Computed values

We ran DFT (PBE) on MgSnAs₂ [R3m] (-1.5% uniaxial deformation along [112̄0]) and found that its volume is 29 Å³/atom. When Sr₂TiPbO₆ [P4/mmm] is calculated with PBEsol0, the calculated smallest direct gap is 3.091 eV. We ran DFT (PBEsol) on ordered Hf₀.₅Zr₀.₅O₂ [Pmmn] (remark: doubtful: the differences between the cells may be largely numerical noise or rounding) and found that its mean electron mass is 0.89 m_e. When ordered Ni₃Ga₀.₅Al₀.₅ [P4/mmm] is calculated with DFT (PBEsol), the lattice constant a is 3.523 Å, the lattice constant c is 7.051 Å, the density is 8.516 g/cm³, the mean distance to the nearest neighbour is 2.490 Å, the shortest distance from Al to its first shell of neighbours is 2.489 Å and the longest distance from Al to its first shell of neighbours is 2.491 Å. When TiPtPd₂Si₄ [Pm] (+2.25% [010]/[001] shear strain) is calculated with DFT (PBEsol), the density of states within about 0.2 eV of the Fermi level is 0.503 states/eV per atom, the energy relative to the unstrained cell is 1.707 meV/atom and the shear stress is 1.648 GPa. When ordered Sn₀.₅Ge₀.₅N [Ima2] (-0.5% equibiaxial strain in (001)) is calculated with DFT (PBE), the hole mass (harmonic mean over directions) is 0.625 m_e, the energy relative to the unstrained cell is 0.551 meV/atom and the mean in-plane stress, positive in tension is -1.132 GPa. Experiment gives unstrained CdS (greenockite, P63mc) a density of 4.9 g/cm³ (298 K, specific gravity). Experiment gives unstrained CdS (wurtzite, P63mc) a = 4.135, c = 6.712 Å (298 K, X-ray diffraction). When wurtzite cadmium monosulfide (-2.4% uniaxial deformation along [0001]) is calculated with DFT (PBEsol), the lattice constant a is 4.158 Å, the lattice constant c is 6.550 Å, the density is 4.893 g/cm³, the mean distance to the nearest neighbour is 2.517 Å, the shortest distance from S to its first shell of neighbours is 2.517 Å and the longest distance from S to its first shell of neighbours is 2.517 Å. We ran PET-OMat-S (machine-learned potential) on W₂MoSi₆ [C222] (+2% equibiaxial strain in (001)) and found that its volume is 14 Å³/atom. When Ti₃SiO₈ [C2/m] is calculated with rigid-ion Morse (force field), the volume is 10 Å³/atom. We ran DFT (PBE) on ordered Ge₀.₅Si₀.₅O₂ [C222₁] and found that its volume is 15 Å³/atom. When TiVS₄ [P3̄m1] (constrained to the TiSnS₄ lattice) is calculated with PBE+D3(BJ), the largest spin moment on one atom is 1.170 μB. We ran PET-MAD-S 1.6 (machine-learned potential) on TaTi₄C₅ [R3̄m] (+1.5% uniaxial deformation along [0001]) and found that its energy relative to the unstrained cell is 2.702 meV/atom and its uniaxial stress, positive in tension is 5.699 GPa. We ran SevenNet-l3i5 (machine-learned potential) on Y₂Sc₂InN₅ [I4/mmm] and found that its volume is 13 Å³/atom. In the lab, AgBiSe2 (R-3m) shows a = 4.165, c = 19.793 Å (diffraction). In the lab, AgBiSe2 (P-3m1) shows a density of 7.95 g/cm³ (300 K, X-ray density). When rhombohedral silver bismuth diselenide is calculated with DFT (PBE), the lattice constant a is 4.198 Å, the lattice constant c is 19.86 Å, the density is 7.802 g/cm³, the mean distance to the nearest neighbour is 2.912 Å, the shortest distance from Ag to its first shell of neighbours is 2.888 Å and the longest distance from Ag to its first shell of neighbours is 2.888 Å. We ran rigid-ion Morse (force field) on zinc tin trioxide (ZnSnO₃) [R32] and found that its bulk modulus is 160 GPa. We ran r2SCAN meta-GGA on C36 NbCo₂ (P = 5 GPa) and found that its change in volume is -1.863 %. When CSi₉ [I4̄] (+3% [100]/[001] shear strain) is calculated with HSE03, the calculated band gap is 1.0 eV. Measurements on ZrSiO4 (zircon, I41/amd) find a shear modulus of 98.5 GPa (293 K, resonant ultrasound spectroscopy), a Young's modulus of 195 GPa (298 K), a Poisson's ratio of 0.25 (298 K) and a transverse speed of sound of 4.828 km/s (single crystal, 298 K, Hill average from single-crystal elastic constants, ultrasonic pulse). Measurements on ZrSiO4 (zircon, metamict) find a longitudinal speed of sound of 8.308 km/s (single crystal, 298 K, metamict (radiation-damaged), Hill average from single-crystal elastic constants, ultrasonic pulse). When zirconium(IV) silicate (ZrSiO₄) [Cmmm] is calculated with DFT (PBEsol), the shear modulus (Hill average) is 126.9 GPa, the Young's modulus (Hill average) is 325.2 GPa, the Poisson's ratio (Hill average) is 0.281, the longitudinal speed of sound in a polycrystal is 9.199 km/s and the transverse speed of sound in a polycrystal is 5.075 km/s. We ran DFT (PBE) on Co₂TiRuSi₈ [Pmm2] and found that its density is 4.772 g/cm³, its mean distance to the nearest neighbour is 2.321 Å, its lattice constant a is 3.771 Å, its lattice constant b is 5.262 Å, its lattice constant c is 8.618 Å and its mean distance from the Ti site to its 8 nearest neighbours is 2.606 Å. We ran PBE0 on CdMnTe2 [Pm] and found that its net moment is 0.0 μB/atom. When Mn2Os5B4 [Pbam] is calculated with DFT (PBE), the lattice constant a is 8.419 Å, the lattice constant b is 10.08 Å and the lattice constant c is 2.953 Å. We ran Stillinger-Weber (force field) on a 2D sheet of ordered WS₀.₅Se₁.₅ (ΔL/L0 = +3% along the in-plane direction orthogonal to a shortest lattice vector, other dimensions clamped) and found that its energy relative to the unstrained cell is 10.71 meV/atom and its uniaxial stress, positive in tension is 3.663 N/m. When AuCu3-type YSn₃ (constrained to the YPb₃ lattice) is calculated with DFT-LDA, the shear modulus (Hill average) is 12.52 GPa, the Young's modulus (Hill average) is 34.25 GPa, the elastic constant C11 is 51.82 GPa, the elastic constant C12 is 38.82 GPa, the elastic constant C44 is 19.38 GPa and the Poisson's ratio (Hill average) is 0.368. When unstrained Ni3Al (cubic Cu3Au type (L1_2), Pm-3m) is measured, the ordered moment is 0.075 μB (for Ni, magnetisation). We ran DFT (PBE) on gamma′-trinickel aluminide [Pm3̄m] (+2.4% uniaxial deformation along [001]) and found that its density of states within about 0.2 eV of the Fermi level is 0.883 states/eV per atom, its mean Fermi velocity is 2.404 10⁵ m/s, its spin polarisation near the Fermi level is -41.91 % and its largest spin moment on one atom is 0.267 μB.